Task: estimate the DFT (LDA) result for an Au-for-Pd substitution in Cu3Au-type Pd3Sn (1 out of 24) (remark: doubtful: it includes the strain energy of another functional's geometry).
Answer: ΔE_sub 0.21 eV

Task: estimate the r2SCAN+rVV10 result for a Cl-for-F substitution in NaInTiF6 (No. 149) (1 out of 18).
Answer: ΔE_sub 2.11 eV

Q: What does HSE06+D3 give for a sheet of Cu2SnCl6 (R3) (4 layers)?
A: The ⟨d_NN⟩ is 2.276 angstrom, the distance between the outermost atomic planes is 21.38 angstrom and the mean interlayer distance is 6.152 angstrom.

Task: estimate the GW (G0W0 from r2SCAN) result for a Se-for-O substitution (site 3 of 3) in Te2O3F2 (No. 2) (1 out of 12).
Answer: computed largest gap near E_F 4.416 eV and computed gap between the highest occupied and lowest unoccupied levels 4.416 eV

Task: estimate the DFT (LDA) result for a (110) slab of Zr2Pt2GaBi (No. 122) (slab thickness = 11.2 Å).
Answer: electron work function 4.20 eV

Task: estimate the r2SCAN+D3(BJ) result for a Se-for-Sn substitution (site 2 of 2) in tin disulfide (SnS2) (No. 166) (1 out of 12).
Answer: cell length a 3.652 angstrom, cell parameter along the c axis 53.53 angstrom, ⟨d_NN⟩ (dopant site, 6-fold coordination) 2.549 angstrom and per-atom volume change ΔV/V_0 -0.531 %

Q: What does DFT (PBEsol) give for a (100) slab of Na3Tl2Br5 (No. 12) (slab thickness = 6.3 Å)?
A: The conduction band minimum below the vacuum level is 3.02 eV.

Task: estimate the DFT (LDA) result for a (100) slab of RbAuSe (No. 63) (slab thickness = 13.5 Å).
Answer: computed electronic band gap 1.48 eV

Task: estimate the PET-OMat-S (machine-learned potential) result for La3Rh4Ga2 (C2/m).
Answer: G_VRH 17.71 GPa, E_VRH 49.79 GPa, Voigt-Reuss-Hill Poisson ratio ν_VRH 0.406, polycrystalline longitudinal elastic wave velocity v_l 3.670 km/s, isotropic aggregate V_S 1.460 km/s and elastic Debye temperature θ_D 177.1 K

Task: estimate the hybrid DFT (HSE06) result for the (11-20) surface of InSbSnS (R3m) (9.5 Å film).
Answer: computed electronic band gap 1.19 eV

Q: What does DFT (PBEsol) give for a N-for-O substitution (3-fold site) in Gd7O12 (No. 148) (1 out of 24) (remark: doubtful)?
A: The M_tot per cell is 91 Bohr magnetons and the largest single-site spin moment (m_max) is 6.798 Bohr magnetons.

Task: estimate the DFT (PBEsol) result for a neutral Sr vacancy (16-fold site) in Sr3Pd8Au (C2/m) (36-atom cell, from the pure elements).
Answer: E_f 3.04 eV

Q: What does HSEsol give for a (100) slab of TaRu (No. 65) (slab thickness = 12.2 Å)?
A: The computed electronic band gap is 0.00 eV.

Q: What does PET-OMat-S (machine-learned potential) give for Ba2ZnAsSb (No. 36)?
A: The bulk elastic modulus is 34 GPa.

Task: estimate the DFT (r2SCAN) result for Zr2Mo3Ge4 (No. 14).
Answer: cell length a 6.846 angstrom, length of lattice vector b 6.872 angstrom, cell parameter along the c axis 6.754 angstrom, ρ 8.452 g/cm^3, ⟨d_NN⟩ 2.594 angstrom and cell angle beta (conventional cell) 109.8 °

Task: estimate the hybrid DFT (HSE06) result for Zr2Sn (No. 140) (remark: doubtful: it includes the strain energy of another functional's geometry).
Answer: ΔE_f -0.54 eV per atom

Q: What does DFT (PBEsol) give for the (100) surface of YNi2Al2 (I4/mmm) (4.0 Å film)?
A: The γ_surf is 1.57 J m⁻².

Task: estimate the hybrid DFT (HSE06) result for a (001) slab of NaCrF6 (No. 225) (slab thickness = 8.1 Å).
Answer: conduction band minimum below the vacuum level 7.32 eV

Task: estimate the DFT (PBEsol) result for a Pd-for-Pt substitution (next to 3 Ca, 3 In, 1 La and 4 Pt) in CaLaPt4In2 (No. 187) (1 out of 16).
Answer: electronic density of states near the Fermi level (within about 0.4 eV) 0.436 states/eV per atom

In the lab, LiCl (Fm-3m) shows a band gap of 9.4 eV.
Task: estimate the LAK result for B3 lithium chloride.
Answer: computed lowest direct band-gap energy E_dir 6.707 eV

Task: estimate the DFT (LDA) result for Ta3Mo5 (R3m).
Answer: electronic density of states near the Fermi level (within about 0.4 eV) 0.581 states/eV per atom

Task: estimate the PBEsol+SOC result for a neutral vacancy on the Fe sublattice in Ba3SrFe2O9 (No. 164) (45-atom host supercell) (remark: not the ground state).
Answer: M_tot per cell 19.99 Bohr magnetons, largest single-site spin moment (m_max) 2.249 Bohr magnetons and maximum on-site orbital magnetic moment (absolute value) 0.006 Bohr magnetons

Q: What does DFT (r2SCAN) give for a (11-20) slab of CoPdSi4 (No. 166) (slab thickness = 5.8 Å)?
A: The ⟨d_NN⟩ is 2.294 angstrom, the slab thickness between the outermost nuclei is 3.949 angstrom and the min. internuclear distance is 2.243 angstrom.

Task: estimate the PET-OMat-S (machine-learned potential) result for MnCrAl2B2 (No. 12).
Answer: ΔE_f -0.39 eV per atom